Calculated properties

vacancy-ordered double perovskite Rb2SnCl6 | PBEsol+D3(BJ) | mean atomic volume 26.4 Å³ per atom; vs lab value: volume 28.94 Å³/atom (diffraction)
CsRbCrF6 [Cmcm] | PBE+U | largest local magnetic moment (spin contribution) 2.010 μ_B